Computed values

formula & symmetry & system & theory & remark & result & measured \\
\hline
monoclinic BaLaScZrO6 & Pc & - & r²SCAN & - & static εr 34.0 & - \\
monoclinic Ba12Hf6Zr5TiO36 & C2/m & - & r2SCAN, of the electrons alone, at long wavelengths & - & birefringence magnitude 0.000 & - \\
pyrite-type ZnS2 & - & temperature: 300 & HSE06 & - & HSE06 BTE lattice thermal conductivity κL in the best-conducting direction at 300 K 2.86 W/m·K; isotropic average of κl at 300 K in the absence of isotopic disorder (HSE06 Boltzmann transport calculation) 2.87 W/m·K; relative contribution of four-phonon processes to the scattering of heat-carrying modes at 300 K, from the Boltzmann transport equation with HSE06 11.0 %; phonon mean-free-path at a normalised accumulated thermal conductivity of 0.5 at 300 K (Peierls–Boltzmann equation, HSE06) 60.6 nm; κ_lat (a axis, 300 K, HSE06 BTE) 2.86 W/m·K; HSE06-BTE κl ∥ b at 300 K 2.86 W/m·K & - \\
orthorhombic Ba2BiSb2 & Immm & - & r2SCAN+rVV10 & - & cell volume per atom 36.6 Å^3/atom & volume 36.55 Å³/atom (293 K, diffraction) \\
cubic Ca3LaIr & Pm-3m & - & r2SCAN, from the optical spectrum & - & plasma frequency of the conduction electrons 2.33 eV & - \\
cubic W4O7 & Fd-3m & - & r2SCAN+U & - & mass density 11.60 g/cm³; energy relative to competing phases 135 meV per atom & - \\
monoclinic YZr5N6 & C2/m & - & r²SCAN & - & net magnetic moment μ 0.00 μB/atom & - \\
monoclinic Cu2Ga2Se3S & C2 & - & r²SCAN & - & LTC in the direction of easiest heat flow at 300 K from the phonon Boltzmann equation at the r2SCAN level 7.46 W/m·K & - \\
K2ThS3 & C2/m & - & r2SCAN+rVV10 & - & net magnetic moment μ 0.00 μB/atom & - \\
SrTh2B2O8 & R-3m & - & r²SCAN & - & ε∞ 4.45 & - \\
cubic PdO2 & Pa-3 & - & r2SCAN+rVV10 & - & shear modulus 120 GPa; elastic modulus (E) 310 GPa & - \\
rhombohedral Bi2MgTiO6 & R3 & gap: HSE06, wavelength: 532, pitch: 239, height: 266 & r2SCAN with the gap of HSE06, with independent particles & - & index of refraction of the film at 532 nm 2.43; film extinction coefficient at 532 nm 0.00 & - \\
tetragonal CdGaAlSiAs4 & I-4 & - & r2SCANh & without LO-TO splitting & ω_max(Γ) 392 cm-1 & - \\
GdYH2O2 & P4/nmm & - & r²SCAN & - & cell volume per atom 12.8 Å^3/atom & - \\
AgAlSi2As4 & I-4 & - & HSE06 & - & calculated Eg^dir 1.45 eV; calculated E_gap with SO coupling 1.36 eV & - \\
orthorhombic ScSbO4 & P21212 & - & r²SCAN & - & LTC in the direction of easiest heat flow at 300 K from the phonon Boltzmann equation at the r2SCAN level 20.29 W/m·K & - \\
triclinic HfP2O7 & P-1 & - & PBE0 & - & calculated Eg^dir 8.12 eV; calculated E_gap with SO coupling 8.02 eV; mass density 4.05 g/cm³; energy relative to competing phases 9 meV per atom & HfP2O7 (Pa-3): density 4.278 g/cm³ (X-ray) \\
orthorhombic Be7GeN6(3 1 1) surface & C222 & - & r²SCAN & - & E_surf 1.40 J/m² & - \\
tetragonal ScTi4N5 & I4/mmm & - & r²SCAN & - & electrical resistivity of a square nanowire 8 nm wide at 300 K (r2SCAN) 28.8 micro-ohm cm & - \\
rhombohedral Ge2SiI6 & R-3 & - & r2SCAN+rVV10 & - & cell volume per atom 35.0 Å^3/atom & - \\
Sn3Ge & Pna21 & temperature: 300, bands: hse06 & Boltzmann transport with scattering in proportion to the density of states (r2SCAN's bands fitted to HSE06's, with spin-orbit coupling) & - & undoped Seebeck coefficient at 300 K (scattering rate proportional to the DOS) -121 μV K⁻¹ & - \\
TiTc2Al & Fm-3m & - & r²SCAN & - & incompressibility 209 GPa & - \\
tetragonal AgCl & P4/nmm & - & r2SCAN+rVV10 & - & ΔEf -0.63 eV/atom & AgCl (chlorargyrite, Fm-3m): formation enthalpy -127.1 kJ/mol (298.15 K) \\
rhombohedral As2Te3 & - & non-spin-polarized & rev-vdW-DF2 & - & mass density 6.26 g/cm³ & As2Te3 (C2/m): density 6 g/cm³ (300 K) \\